DFT results

Within HSE06@PBE, Mo4Se5S3 (space group Cm, monoclinic) (uniaxial [010] strain of +1%) is found to have a theoretical smallest valence-to-conduction band gap at the same k-point of 1.889 eV.
Within r²SCAN+rVV10, Mo4SSeTe6 (space group P3m1, trigonal) (-1.6% (0001) biaxial strain) is found to have an out-of-plane strain ε⊥ for the (0001) orientation of 0.819 %.
Within PET-OMAD-S (machine-learned potential), a sheet of HfTiS2Se2 (+1.5% uniaxial strain along a shortest lattice vector, other dimensions held) is found to have an E_strain of 1.691 meV per atom and a 2D uniaxial stress σ (positive in tension) of 0.986 N/m.
In experiments on ZnIn2Se4 (I-42m), a = 5.71, c = 11.449 Å (defect zincblende, MgIn2Te4 type). In experiments on ZnIn2Se4 (defect chalcopyrite, I-4), the density is 5.44 g/cm³. defect stannite zinc indium selenide was studied in GGA-PBE, where its D_calc equals 5.094 g/cm3, its mean nearest-neighbour (NN) spacing equals 2.539 Å, its lattice parameter along the a axis equals 5.870 Å, its c-axis lattice parameter equals 11.56 Å and its shortest distance between indium and a neighbouring atom equals 2.638 Å.
Within GGA-PBEsol, Fe2PtPd3Ni2 (space group Amm2, orthorhombic) (uniaxial [010] strain of +1.2%) is found to have a lattice parameter along the a axis of 3.643 Å, a unit-cell parameter b of 7.622 Å, a c-axis lattice parameter of 7.519 Å, a D_calc of 11.83 g/cm3, a mean nearest-neighbour (NN) spacing of 2.575 Å and a minimum first-shell distance around Pd of 2.580 Å.
Within GGA-PBE, KNaNiF4 (space group Fmm2, orthorhombic) (pressure: 5 GPa) is found to have a distance from Ni to its farthest first-shell neighbor of 2.045 Å and a relative volume change of -7.673 %.
Ga2AlBi3 (space group P-3m1, trigonal) was studied in GGA-PBEsol, where its V/N equals 24.9 Å3/atom.
Within r²SCAN, ScInN2 (space group P3m1) (+1.5% biaxial strain in the (0001) plane) is found to have an E_strain of 4.010 meV per atom and an average in-plane stress (tensile positive) of 2.813 GPa.
LiAg7 (space group Fm-3m, cubic) was studied in GGA-PBEsol, where its V/N equals 16.4 Å3/atom.
Within r²SCAN, Ca6BiSiN2 (space group Fm-3m, cubic) is found to have a formation energy per atom of -0.98 eV per atom.
In the lab, SiC (P63mc) shows a = 3.08 Å (4H, may contain about 1 at% Al, X-ray diffraction) and a density of 3.2 g/cm³ (4-layer polytype, ceramic, sintered, mixed 4H/6H, powder with 1.69 wt% O). Within GGA-PBE, 4H-silicon carbide (space group P63mc, hexagonal) is found to have a lattice parameter along the a axis of 3.094 Å, a c-axis lattice parameter of 10.13 Å, a D_calc of 3.171 g/cm3 and a mean nearest-neighbour (NN) spacing of 1.894 Å.
Within PBE+D3(BJ), HfZrCl8 (space group P-1, triclinic) (-2.4% (100) biaxial strain) is found to have an E_strain of 1.985 meV per atom and an average in-plane stress (tensile positive) of -0.441 GPa.
When ZnSe (F-43m) is measured, the volume is 22.76 Å³/atom (diffraction). zinc-blende ZnSe (space group F-43m) was studied in PET-OMAD-S (machine-learned potential), where its V/N equals 22.4 Å3/atom.
Ba2TiSnO6 (space group Fm-3m, cubic) (pressure: 9 GPa) was studied in PET-OMAD-S+D3(BJ) (machine-learned potential), where its V/N equals 12.4 Å3/atom.
Te2MoO9 (space group P4/mmm, tetragonal) (pressure: 5 GPa) was studied in MACE-MPA-0 (machine-learned potential), where its V/N equals 13.6 Å3/atom.
In2B2N3P (space group P-6m2) was studied in GGA-PBE (remark: doubtful), where its N(E) within ~0.2 eV of EF equals 0.372 states/eV per atom.
Ca2AlTaO6 (space group P4/mmm, tetragonal) was studied in GGA-PBEsol, where its softest optical mode frequency at q = 0 (negative if unstable) equals -95.12 cm-1, its direction-averaged optical dielectric constant equals 4.584, its orientationally averaged refractive index in the long-wavelength limit equals 2.141 and its Δn (ne − no) equals -0.026.
Within GGA-PBE, SrEu (space group Cmmm, orthorhombic) is found to have a net magnetization of 0.00 μB per atom.
Within SevenNet-0 (machine-learned potential), HZO (HfZrO4) (space group C2/m, monoclinic) (in the unit cell of HfTiO4) is found to have a softest optical mode frequency at q = 0 (negative if unstable) of -87.03 cm-1.
Within Tersoff (force field), SiGe7 (space group Cm, monoclinic) (pressure: 2 GPa) is found to have a V/N of 21.7 Å3/atom.
A free-standing 2D crystal of BiSbSTe2 (in-plane εxx = εyy = +1.5%) was studied in GGA-PBEsol, where its softest optical mode frequency at q = 0 (negative if unstable) equals 40.69 cm-1.
Within WC, CsMn2P2 (space group I4/mmm, tetragonal) (spin-restricted) is found to have a N(E) within ~0.4 eV of EF of 1.353 states/eV per atom.
zinc blende SnGe was studied in GGA-PBE, where its GH equals 29.32 GPa, its E_VRH equals 72.63 GPa, its elastic stiffness constant C11 equals 74.53 GPa, its elastic stiffness constant C12 equals 32.16 GPa and its elastic stiffness constant C44 equals 36.45 GPa.
MgZn4O5 (space group I-4m2) (-1.5% biaxial strain in the (100) plane) was studied in rigid-ion Morse (force field), where its E_strain equals 3.450 meV per atom and its average in-plane stress (tensile positive) equals -3.085 GPa.